{"compound": "cubic VO2", "space_group": "Fm-3m", "system": "at 6 GPa", "method": "PET-OMat-S (machine-learned potential)", "cell volume per atom [Å^3/atom]": 9, "observed": "VO2 (P21/c) at ambient pressure: volume 9.84 Å³/atom (diffraction)"}
{"compound": "Mg3PAs", "space_group": "Cmme", "method": "AM05", "cell volume per atom [Å^3/atom]": 23}
{"compound": "trigonal Al3N2P", "space_group": "P3m1", "method": "DFT (PBEsol)", "cell volume per atom [Å^3/atom]": 13}
{"compound": "trigonal Ti2ZrSr3O9", "space_group": "P-3m1", "system": "-1.5% uniaxial strain along [0001]", "method": "DFT (LDA)", "cell volume per atom [Å^3/atom]": 12}